Within r²SCAN+SOC, orthorhombic Sc5HfZn6 (Cmmm) (remark: doubtful: it includes the strain energy of another functional's geometry) is found to have a formation energy of -0.38 eV atom⁻¹.

Within vdW-DF, trigonal RbAu3Se2 (P-3m1) is found to have a formation energy of -0.43 eV atom⁻¹.

rhombohedral Cd5Zn2Se7 (R3m) was studied in DFT-LDA (remark: doubtful: it includes the strain energy of another functional's geometry), where its formation energy equals -0.54 eV atom⁻¹.

tetragonal Nb2Si (I4/mcm) was studied in DFT (PBEsol), where its formation energy equals -0.63 eV atom⁻¹.

Within PBEsol+D3(BJ), monoclinic Cs2AsP2 (C2/m) is found to have a formation energy of -0.54 eV atom⁻¹.

orthorhombic CdAs2 (Pna21) was studied in HSE06 hybrid DFT (remark: doubtful: it includes the strain energy of another functional's geometry), where its formation energy equals -0.16 eV atom⁻¹. Experiment gives CdAs2 (I4122) a formation enthalpy of -23.4 kJ/mol (by electromotive force measurements).

Within LAK, RbCdBiBrCl5 (P1) (remark: doubtful: it includes the strain energy of another functional's geometry) is found to have a formation energy of -1.55 eV atom⁻¹.

Within r²SCAN+D3(BJ), monoclinic SnGeSe4 (P2/m) is found to have a formation energy of -0.29 eV atom⁻¹.

Within HSE06 hybrid DFT, NaCu3Hg2Ge2S8 (C2) is found to have a formation energy of -0.46 eV atom⁻¹.

In3Al2Sb5 (R3m) was studied in PET-OMat-S (machine-learned potential), where its formation energy equals -0.11 eV atom⁻¹.

Within r2SCAN meta-GGA, monoclinic Lu4Co2Sn5 (C2/m) is found to have a formation energy of -0.49 eV atom⁻¹.

Within DFT (PBEsol), rhombohedral Cd3Zn2S2Se3 (R3m) is found to have a formation energy of -0.62 eV atom⁻¹.

orthorhombic Mn2PtPd (Pmmm) was studied in DFT (PBEsol) (remark: not the ground state), where its formation energy equals -0.19 eV atom⁻¹.

Within HSE06 hybrid DFT, monoclinic CaP4 (P21/c) is found to have a formation energy of -0.56 eV atom⁻¹.

Within PET-MAD-S 1.6 (machine-learned potential), orthorhombic YScSb2 (Pmmn) is found to have a formation energy of -1.26 eV atom⁻¹.

Within PET-OMat-S (machine-learned potential), monoclinic CaLi4AsP (P2/m) is found to have a formation energy of -0.86 eV atom⁻¹.